Crystal; Symmetry; System; Method; Remark; Volume [Å³/atom]; lab value
Fe4MnRuPt4Ni2; P4mm; -; r²SCAN; -; 13.4; -
Mg3GaN3; P63/mmc; -; PET-OMat-S (machine-learned potential); -; 14.2; -
TiHfTaSe6; P3m1; -; r²SCAN+rVV10; -; 23.1; -
MoCu; Pmma; -; HSE06; -; 13.7; -
VMoN2; P-6m2; -; PET-OMat-S (machine-learned potential); -; 9.4; -
MnNi2; P21/m; -1.5% [100] uniaxial strain; r²SCAN; -; 11.3; -
Zn3SSeTe; Imm2; +3% [010] uniaxial strain; Stillinger-Weber (force field); -; 24.1; -
Mo2VTe4; P-1; -; r²SCAN; doubtful; 23.7; -
La2Cu2AlGa5; Amm2; -; r²SCAN; -; 19.2; -
Ge2SSe; Pmc21; -; LDA; doubtful: it relaxed to a cell whose proportions differ from the given one's by over 8%; 20.2; -
CH4N2O; P21212; at 1 GPa; LDA; -; 7.2; -
Au2Pb3; P63/mmc; -; vdW-DF; -; 30.0; -
Rh2GeAs; Pmc21; -; MACE-MPA-0 (machine-learned potential); -; 15.8; -
C16H4Cl4N4; P-1; under an applied pressure of 2 GPa; r²SCAN+D3(BJ); -; 11.2; C16H4Cl4N4 (P-1) at ambient pressure: volume 12.89 Å³/atom (296 K, diffraction)
In5AsSb4; R3m; +3% biaxial strain parallel to (0001); r²SCAN; -; 35.3; -
MgIr2O6; P-421m; -; MACE-MPA-0 (machine-learned potential); -; 11.1; -